Benchmark for Sr5Zr3F22 (P21212)

### Volume
| source | value | notes |
|---|---|---|
| expt. | 13.49 Å³/atom | diffraction |
| DFT (r2SCAN) | 13.5 Å³/atom | calculated |